Computed values

PtZn8 [I4/mmm], +1% biaxial strain in the (001) plane
functional: MACE-MPA-0 (machine-learned potential)
E_strained − E_unstrained: 0.951 meV per atom
mean in-plane stress (negative in compression): 1.019 GPa

monoclinic C3Cl3N3 [No. 15], at 4 GPa
functional: HSE06+D3
computed bandgap: 4.91 eV

Pt5NiAs [P4/mmm]
functional: r2SCAN+rVV10
enthalpy of formation: -0.12 eV per atom

monoclinic S2As2O9 [No. 14], at 0.5 GPa
functional: r2SCAN+D3(BJ)
maximum first-shell O–neighbour separation r_max: 1.759 Å
ΔV/V: -2.527 %

YLu3Cu4C4 [Fmm2]
functional: r²SCAN
computed bandgap: 0.00 eV

rhombohedral SiSb2Te4 [No. 166], R-3m order with 20% unlike pairs
functional: rev-vdW-DF2
enthalpy of formation: -0.02 eV per atom

rhombohedral Fe3Cu4 [No. 146], +1.5% biaxial strain in the (10-10) plane
functional: EAM (force field)
atomic volume: 12.1 Å³ per atom

rutile-type zirconium dioxide [No. 136]
functional: r²SCAN
atomic volume: 12.9 Å³ per atom
measured: ZrO2 (P21/c): volume 11.72 Å³/atom (diffraction)

cubic NbFe2 [No. 227]
functional: LDA
DOS near EF (about ±0.2 eV): 1.638 states/eV per atom
spin polarisation of the electronic states near the Fermi level: -8.94 %
largest atomic spin magnetic moment: 1.156 Bohr magnetons

Ag2CoNiAl4 [P4mm]
functional: r²SCAN
enthalpy of formation: -0.31 eV per atom

Ta8Ge [I4/mmm], on the lattice of Ta8In
functional: AM05
computed bandgap: 0.00 eV

orthorhombic BaNa2GeSSe3 [No. 36]
functional: HSE06
enthalpy of formation: -1.26 eV per atom

Lu6WO12 [R-3]
functional: PBEsol
atomic volume: 12.7 Å³ per atom

L12 AgCu3 [Pm-3m]
functional: OFR2
atomic volume: 12.7 Å³ per atom

monoclinic Al2Ga3N3As2 [No. 5], -3% biaxial strain in the (001) plane
functional: PBEsol
hole conductivity effective mass (directional harmonic mean): 1.212 m0
E_strained − E_unstrained: 18.64 meV per atom
mean in-plane stress (negative in compression): -6.876 GPa

titanium dioxide-II [No. 60]
functional: HSE03
computed bandgap: 3.86 eV
measured: TiO2 (Pbcn): band gap 3.18 eV (powder, nanostructure, valence-loss EELS and UV-VIS diffuse reflectance)

TaNbCo4 [P63mc], spins ferromagnetic
functional: r²SCAN
remark: doubtful
atomic volume: 13.0 Å³ per atom

hexagonal Fe6BSi2 [No. 189]
functional: HSE06
DOS near EF (about ±0.2 eV): 0.291 states/eV per atom
spin polarisation of the electronic states near the Fermi level: -37.95 %
largest atomic spin magnetic moment: 2.735 Bohr magnetons

MgIn7La4Pt2Li2 [P1], -1.5% biaxial strain in the (001) plane
functional: r²SCAN
lattice strain Δd/d0 of the (001) planes: 1.321 %

orthorhombic HgGe2SnS4 [No. 65]
functional: LDA
remark: doubtful: it includes the strain energy of another functional's geometry
enthalpy of formation: -0.31 eV per atom

trigonal Sn2VSe4Te2 [No. 156]
functional: optPBE-vdW
DOS near EF (about ±0.2 eV): 0.481 states/eV per atom

orthorhombic CrNi3 [No. 47]
functional: PBEsol
enthalpy of formation: 0.00 eV per atom

Al4SiO8 [C2/m]
functional: PBEsol
computed minimum direct band gap: 4.619 eV
measured: Al4SiO8 (mullite, Pbam): band gap 7.7 eV (single crystal, 2:1-mullite)

monoclinic BeCd3Zn6S10 [No. 6]
functional: PET-MAD-S 1.6+D3(BJ) (machine-learned potential)
bulk modulus: 73 GPa